We ran DFT (PBEsol) on WTiC (I-4m2, No. 119) and found that its density is 10.68 g cm⁻³, its nearest-neighbor distance averaged over all atoms is 2.041 Å, its unit-cell parameter a is 4.223 Å, its cell length c is 8.500 Å and its mean bond length between the Ti site and its 3 nearest neighbours is 2.103 Å.
When rock-salt PbSe (Fm-3m, No. 225) (-2.4% equibiaxial strain in (001)) is calculated with DFT (PBEsol), the density is 8.772 g cm⁻³, the nearest-neighbor distance averaged over all atoms is 2.976 Å, the shortest bond length from Pb to its first coordination sphere is 2.976 Å, the largest Pb–ligand distance in the first coordination shell is 3.059 Å and the out-of-plane strain ε_⊥ for the (001) orientation is 0.338 %. Experiment gives unstrained PbSe (clausthalite, Fm-3m) a density of 8.1 g/cm³ (288 K).
When ordered Zr0.25Ti0.75N (P4/mmm, No. 123) is calculated with DFT (PBEsol), the density is 6.020 g cm⁻³, the nearest-neighbor distance averaged over all atoms is 2.087 Å, the unit-cell parameter a is 3.055 Å, the cell length c is 8.595 Å and the mean bond length between the Zr site and its 6 nearest neighbours is 2.181 Å.
When AlB3N4 (P-43m, No. 215) is calculated with DFT (PBEsol), the density is 3.439 g cm⁻³, the nearest-neighbor distance averaged over all atoms is 1.637 Å, the unit-cell parameter a is 3.820 Å and the mean bond length between the Al site and its 4 nearest neighbours is 1.779 Å.
When Fe3Ag (Pm-3m) is calculated with DFT (PBEsol), the density is 9.087 g cm⁻³, the nearest-neighbor distance averaged over all atoms is 2.611 Å, the unit-cell parameter a is 3.692 Å, the mean interatomic distance between silver and its 12 nearest neighbouring atoms is 2.611 Å and the mean interatomic distance between iron and its 12 nearest neighbouring atoms is 2.611 Å.
When TaZr2NbN4 (P-6m2, No. 187) is calculated with DFT (PBEsol), the density is 9.634 g cm⁻³, the nearest-neighbor distance averaged over all atoms is 2.212 Å, the unit-cell parameter a is 3.040 Å, the cell length c is 11.03 Å and the mean bond length between the Ta site and its 6 nearest neighbours is 2.190 Å.
When TiAl3-type TaNi3 is calculated with DFT (PBEsol), the density is 12.45 g cm⁻³, the nearest-neighbor distance averaged over all atoms is 2.537 Å, the unit-cell parameter a is 3.588 Å, the cell length c is 7.399 Å and the mean bond length between the Ta site and its 12 nearest neighbours is 2.563 Å. In experiments on it, a = 3.627, c = 7.455 Å (diffraction).
When rock-salt ZrN (Fm-3m) (-2% biaxial strain in the (001) plane) is calculated with DFT (PBEsol), the density is 7.654 g cm⁻³, the nearest-neighbor distance averaged over all atoms is 2.231 Å, the shortest bond length from Zr to its first coordination sphere is 2.231 Å, the largest Zr–ligand distance in the first coordination shell is 2.294 Å and the out-of-plane strain ε_⊥ for the (001) orientation is 0.790 %. Experimentally, unstrained ZrN (NaCl type, Fm-3m) has a density of 7.349 g/cm³ (X-ray density).